{"formula": "La2NSeF", "sg": "C2/m", "xc": "PBEsol", "V/N [Å³ per atom]": 21}
{"formula": "Br5ClCs2Li4", "sg": "I-42m", "case": "at 0.5 GPa", "xc": "LDA", "V/N [Å³ per atom]": 26}
{"formula": "Fe2PdPt", "sg": "P4/mmm", "case": "+2.4% biaxial strain in the (001) plane", "xc": "HISS", "remark": "doubtful: it relaxed to a cell whose proportions differ from the given one's by over 8%", "V/N [Å³ per atom]": 15}
{"formula": "AlIn4Sb5", "sg": "R3m", "xc": "PBEsol", "V/N [Å³ per atom]": 33}
{"formula": "HfZrZnIn", "sg": "I4/mmm", "xc": "rev-vdW-DF2", "V/N [Å³ per atom]": 20}
{"formula": "C3Si2", "sg": "I-4m2", "xc": "r2SCAN", "V/N [Å³ per atom]": 9}
{"formula": "OSnZn3", "sg": "Pm-3m", "xc": "HSE06", "V/N [Å³ per atom]": 16}
{"formula": "NbPt3", "sg": "Pm-3m", "observed": "NbPt3 (P21/m): volume 15.35 Å³/atom (diffraction)", "xc": "r2SCAN", "V/N [Å³ per atom]": 16}